LiBH4 (lithium borohydride) in F-43m, #216; HSE06 hybrid DFT; theoretical band gap 7.74 eV
RbLi2AcF6 in P4/mmm; HSE06 hybrid DFT; theoretical least direct gap 8.78 eV
cubic antiperovskite Mg3SbN; r2SCAN meta-GGA; electronic permittivity 10.39; lowest optical vibration 155 cm⁻¹; highest vibration at Γ, with the longitudinal shift 526 cm⁻¹
CsInF2 in C2/c, #15; r2SCAN with independent particles and HSE06's gap, at 589 nm; birefringence at 589 nm, if that lies below the direct gap 0.230; refractive index at 589 nm, if that lies below the direct gap 1.95
RbNaNb2O6 in Amm2, #38, spin polarization neglected; r2SCAN meta-GGA; theoretical least direct gap 3.05 eV
Ti2TaIn in P4/mmm, #123; PBEsol with the coupling to phonons; Sommerfeld coefficient γ 12.56 mJ/(mol K²)
Ba5(AsO4)3Cl (barium chloroarsenate) in P6_3/m, #176; r2SCAN meta-GGA; volume 17.9 Å³ per atom; vs lab value: volume = 17.79 Å³/atom (298 K, diffraction)
Cs2Mo3O9(TeO3) in P63; r2SCAN meta-GGA; volume 16.3 Å³ per atom; vs lab value: volume = 16.10 Å³/atom (293 K, diffraction)